Calculated properties

compound, space group, case, measured, method, remark, result
Mo2SSe3, P2/m, -, -, r2SCAN+D3(BJ), -, length of lattice vector a 5.656 angstrom; cell length b 3.268 angstrom; c lattice constant 12.87 angstrom; ρ 6.436 g/cm3; average distance from each atom to its closest neighbor 2.462 angstrom; lattice angle β of the conventional cell 90.48 deg
GaAl4Sb5 (gallium aluminum antimonide), I-4, -, -, PET-OMAD-S+D3(BJ) (machine-learned potential), -, wavenumber of the lowest-lying optical phonon at the Brillouin zone centre (negative if imaginary) 72.00 cm^-1
wurtzite MgSe, P63mc, -, -, GGA-PBEsol, -, volume per atom 26.1 Å³/atom
YSc2AlN4, Fmmm, -, -, WC, doubtful: the gap is so narrow that the bands may be inverted, electron band mass 0.18 m0
zinc-blende InN, -, -, "a = 4.98 Å (3C, 298 K), density 6.97 g/cm³ (cubic, X-ray)", GGA-PBEsol, -, length of lattice vector a 4.987 angstrom; ρ 6.901 g/cm3; average distance from each atom to its closest neighbor 2.159 angstrom
Nb2WMo, Pmm2, +2% biaxial strain in the (001) plane, -, MACE-MPA-0 (machine-learned potential), -, volume per atom 17.2 Å³/atom
AgAuLi2O4Pd2, Pmm2, -, -, GGA-PBE, doubtful: the gap is so narrow that the bands may be inverted, direction-averaged hole mass mh (harmonic mean) 0.479 m0
Hg2SSe, P3m1, -, -, SevenNet-l3i5 (machine-learned potential), without LO-TO splitting, maximum zone-center phonon frequency (no LO-TO splitting) 248 cm^-1
Ni-Fe compound NiFe, P4/nmm, under biaxial strain of +2% in the (110) plane, -, GGA-PBE, -, strain perpendicular to the (110) plane -3.101 %
Pb2HfTiO6 (lead hafnium titanium oxide), P4mm, -, -, PBE+U, -, calculated lowest direct bandgap 2.742 eV
In3GaN4 (indium gallium nitride), P3m1, -, -, PET-MAD-S 1.6 (machine-learned potential), -, volume per atom 14.5 Å³/atom
Bi2ClO4Y, P4/mmm, -, volume 16.46 Å³/atom (diffraction), PET-MAD-S 1.6 (machine-learned potential), -, volume per atom 16.7 Å³/atom
Ga6InAlN8, P-42m, +1% biaxial strain in the (001) plane, -, GLLB-SC, -, calculated lowest direct bandgap 2.737 eV
CO6Si2, C2, -, -, GGA-PBEsol, -, length of lattice vector a 7.570 angstrom; cell length b 4.842 angstrom; c lattice constant 5.092 angstrom; ρ 2.922 g/cm3; average distance from each atom to its closest neighbor 1.488 angstrom; lattice angle β of the conventional cell 91.17 deg
GaP (gallium phosphide), R-3m, under biaxial strain of +0.5% in the (11-20) plane, "GaP (F-43m): electron mass 0.25 m_e (n-type, cyclotron mass, B along [100], pulsed-field cyclotron resonance)", PBE+D4, doubtful, electron band mass 0.27 m0
AsB2Ga2N3, Pmm2, -, -, LDA, -, calculated lowest direct bandgap 1.087 eV
WMoSe4, P-6m2, "+1.6% biaxial strain in the (0001) plane, other dimensions held", -, PBE+D3(BJ), without LO-TO splitting, maximum zone-center phonon frequency (no LO-TO splitting) 344 cm^-1
Ca3Zr3Sn2C2 (calcium zirconium tin carbide), P-4m2, -, -, AM05, -, density of states N(E) averaged over approximately EF ± 0.2 eV 0.501 states/eV per atom
MnO10P2V2, Fdd2, -, -, PBE+U, -, formation energy -2.55 eV atom⁻¹
ScZnInO4 (scandium zinc indium oxide), R3m, -, -, GGA-PBEsol, -, "ρ 5.453 g/cm3; average distance from each atom to its closest neighbor 2.038 angstrom; length of lattice vector a 3.437 angstrom; c lattice constant 25.83 angstrom; ⟨dNN⟩ (In site, 5-fold coordination) 2.069 angstrom"
TiFe3Co2, Cmmm, "-3% biaxial strain in the (010) plane, other dimensions held", -, GGA-PBE, doubtful, average distance from each atom to its closest neighbor 2.413 angstrom; d_min(Co–first shell) 2.413 angstrom; longest Co–neighbour distance in the first coordination sphere 2.862 angstrom
Li2Mn3NbO8 (lithium manganese niobium oxide), C2/m, -, -, vdW-DF, -, largest local magnetic moment (spin contribution) 3.534 Bohr magnetons
S3Se5W4, P3m1, under biaxial strain of +2% in the (0001) plane, -, PET-MAD-S 1.6+D3(BJ) (machine-learned potential), -, volume per atom 20.3 Å³/atom
FeSi-type OsSi, P213, -, -, r²SCAN, -, bulk modulus B 225 GPa
AsCs2HfP, Immm, -, -, SevenNet-l3i5 (machine-learned potential), doubtful: it relaxed to a cell whose proportions differ from the given one's by over 8%, volume per atom 44.9 Å³/atom
Bi5SbSe4Te5, Cm, "(001) plane strained biaxially by +2.4%, remaining dimensions unchanged", -, PBE+D3(BJ), -, elastic strain energy 10.32 meV atom⁻¹; half-trace of the in-plane stress tensor (compression negative) 2.128 GPa
MnNi2P (manganese nickel phosphide), Fm-3m, -, -, LDA, -, density of states N(E) averaged over approximately EF ± 0.2 eV 0.566 states/eV per atom; Fermi velocity averaged over the Fermi surface 3.991 10⁵ m/s; spin polarization P close to the Fermi level 5.34 %; largest local magnetic moment (spin contribution) 3.512 Bohr magnetons
W2MoO9 (tungsten molybdenum oxide), Cmmm, under +1.12% shear between [010] and [100], -, GGA-PBEsol, doubtful: the gap is so narrow that the bands may be inverted, direction-averaged hole mass mh (harmonic mean) 1.832 m0
GeSi2O6, C222, -, -, GGA-PBEsol, -, calculated lowest direct bandgap 4.653 eV
C2N3Ti5, C2/m, under biaxial strain of +1.5% in the (001) plane, -, r²SCAN, -, length of lattice vector a 9.710 angstrom; cell length b 4.331 angstrom; c lattice constant 6.787 angstrom; ρ 5.075 g/cm3; average distance from each atom to its closest neighbor 2.118 angstrom; d_min(C–first shell) 2.102 angstrom
W-Mo compound WMo7, P2/m, under biaxial strain of -1.2% in the (100) plane, -, EAM (force field), -, volume per atom 15.5 Å³/atom
MnI2 (manganese iodide), C2/m, "+3.6% uniaxial deformation along [010], cell otherwise fixed", "MnI2 (P-3m1): band gap 4.4 eV (film, 1 layer, scanning tunnelling microscopy and spectroscopy)", LDA, -, calculated VBM–CBM gap 1.12 eV